DFT results

According to HSE06 hybrid DFT, benitoite (BaTiSi₃O₉) has a formation energy per atom of -3.08 eV per atom.

At the r²SCANh level, Tl₆SI₄ (P4/mnc) shows a calculated direct gap E_g^dir of 2.42 eV. Experimentally, it has a band gap of 2.04 eV (direct).

According to DFT (PBEsol), TlCr₅Se₈ (C2/m) has a net spin moment of 0.21 μ_B/atom.

According to HSE06+D3, Na₂In₂SiS₆ (Cc) has a mean atomic volume of 23.5 Å³/atom. Experiment gives it a volume of 24.43 Å³/atom (293 K, diffraction).

According to r²SCAN+D4, GdAl2 (Fd-3m) has an elastic constant C33 of 182 GPa, an elastic constant C44 of 68.3 GPa and an elastic constant C66 of 68.3 GPa. In the lab, it shows a C44 of 64.61 GPa (4 K, measured elastic constants).

According to PBE0, α-Ta2C (P-3m1) has a formation energy per atom of -0.79 eV per atom. In experiments on it, the formation enthalpy is -197.5 kJ/mol (298 K).

At the optB86b-vdW level, famatinite-type Cu₃SbSe₄ shows a formation energy per atom of -0.14 eV per atom. When it is measured, the formation enthalpy is -178.6 kJ/mol (powder, 298 K, EMF).

At the LC-ωPBE level, CuMnO2 (C2/m) (on the r2SCAN+U structure) shows a calculated band-gap energy of 7.07 eV.

According to vdW-DF-cx, body-centered cubic wolfram has a K_0 of 326 GPa. In the lab, it shows a bulk modulus of 311 GPa (bcc).

According to HSE06 hybrid DFT, monoclinic ZrO2 (P21/c) has an isotropic modulus of rigidity of 95.7 GPa, an effective isotropic Young modulus Y of 249 GPa, a Poisson coefficient ν in the isotropic approximation of 0.300, an elastic constant C11 of 344 GPa, an elastic constant C12 of 177 GPa and an elastic constant C13 of 106 GPa. Measurements on it find a shear modulus of 96.5 GPa (monoclinic), a Young's modulus of 241 GPa (monoclinic) and a Poisson's ratio of 0.3 (monoclinic, ceramic).

According to revPBE, hcp Zn (P63/mmc) has a longitudinal elastic wave velocity of 3.87 km/s, a transverse sound velocity v_t of 2.18 km/s and a θ_D of 281 K. Measurements on it find a longitudinal speed of sound of 4210 m/s (rolled), a transverse speed of sound of 2440 m/s (rolled) and a Debye temperature of 308 K (calorimetric, from low-temperature specific heat).

At the HISS level, CsInTe₂ (C2/c) (based on the r²SCAN-rVV10 crystal structure) shows a calculated band-gap energy of 2.60 eV. Experiment gives CsInTe2 (I4/mcm) a band gap of 2.16 eV.

According to r2SCAN meta-GGA, trithorium tetranitride (Th₃N₄) (R3̄m) has a calculated band-gap energy of 1.78 eV. When it is measured, the band gap is 1.7 eV.

According to r²SCAN+D3, NaCl-type ytterbium monoarsenide has a length of lattice vector a of 5.737 angstrom. In experiments on YbAs (Fm-3m), a = 5.698 Å (NaCl type).

According to PBE0, Rb₄Ge(P₂S₆)₂ (C2/c) has a formation energy per atom of -0.76 eV per atom.

At the PBE+D3 level, cubic cesium lead trichloride (Pm3̄m) shows a K_0 of 24 GPa. In experiments on it, the bulk modulus is 20.5 GPa (cubic perovskite, 323 K, adiabatic, from single-crystal constants, pulse ultrasonic elastic constants).

At the PBE0 level, rock-salt potassium bromide shows a calculated band-gap energy of 6.24 eV. Experiment gives it a band gap of 7.6 eV.

At the PBE0 level, elpasolite caesium sodium bismuth chloride (based on the r²SCAN-rVV10 crystal structure) shows a calculated direct gap E_g^dir of 5.58 eV.

According to HSE06, corrected for spin-orbit coupling, Yb₂Ni₁₂P₇ (P6̄) has a formation energy per atom of -0.72 eV per atom.

At the vdW-DF-cx level, KNb3O8 (Cmcm) shows a mean atomic volume of 15.1 Å³/atom. As measured, it has a volume of 14.91 Å³/atom (diffraction).

At the PBE+D3 level, Na2Zn3(SeO3)4 (C2/c) shows a length of lattice vector a of 12.165 angstrom, a b of 6.696 angstrom, a c lattice constant of 14.753 angstrom and a β angle of 90.58 degrees.

At the DFT-LDA level, UO2 (Fm-3m) shows an isotropic modulus of rigidity of 104 GPa, an effective isotropic Young modulus Y of 273 GPa, a Poisson coefficient ν in the isotropic approximation of 0.308, an elastic constant C11 of 418 GPa, an elastic constant C12 of 146 GPa and an elastic constant C13 of 146 GPa. Experiment gives UO2 (Fm-3m) a shear modulus of 83 GPa (isotropic average of measured elastic constants), a Young's modulus of 230 GPa (cubic, polycrystal, 293 K), a Poisson's ratio of 0.32, a C11 of 396 GPa (cubic, single crystal, 298 K) and a C12 of 121 GPa (cubic, single crystal, 298 K).

At the r²SCAN+D3 level, filled skutterudite PrFe₄P₁₂ shows an elastic constant C33 of 361 GPa, an elastic constant C44 of 128 GPa and an elastic constant C66 of 128 GPa.

At the LAK level, Heusler Pd2HfAl (Fm-3m) shows a length of lattice vector a of 6.466 angstrom. Experiment gives Pd2HfAl (Fm-3m) a = 6.37 Å (L2_1, polycrystal, powder XRD Rietveld).

According to r²SCAN+D3, CrS (C2/c) (remark: D3 may have made this false; in its own antiferromagnetic order) has a net spin moment of 0.00 μ_B/atom.

According to r²SCAN0, epsilon-tellurium(IV) iodide has a mean atomic volume of 45.9 Å³/atom.

At the AM05 level, dipotassium sulfide (K₂S) (Fm3̄m) shows a mean atomic volume of 33.9 Å³/atom. In experiments on it, the volume is 33.65 Å³/atom (diffraction).

At the r²SCAN+D3 level, L10 PtHg shows a longitudinal elastic wave velocity of 3.47 km/s, a transverse sound velocity v_t of 1.46 km/s and a θ_D of 189 K. Measurements on PtHg (tetragonal, P4/mmm) find a Debye temperature of 206 K (199Hg Mössbauer recoil-free fraction).

According to r2SCAN meta-GGA, Hf₃Ge₂ (P4/mbm) has a formation energy per atom of -0.76 eV per atom.

At the vdW-DF-cx level, InSb₂S₄Cl (C2/m) shows a mean atomic volume of 23.8 Å³/atom. When it is measured, the volume is 24.32 Å³/atom (293 K, diffraction).

At the DFT (PBEsol) level, lutetium nickel borocarbide (LuNi₂B₂C) (I4/mmm) shows a K_0 of 208 GPa.

According to r²SCAN+D3, A15 triniobium germanide has a longitudinal elastic wave velocity of 5.67 km/s, a transverse sound velocity v_t of 2.78 km/s and a θ_D of 363 K. When Nb3Ge (Pm-3n) is measured, the longitudinal speed of sound is 5.78 km/s (300 K), the transverse speed of sound is 2.9 km/s (300 K) and the Debye temperature is 302 K (calorimetric, crystalline, low-temperature limit).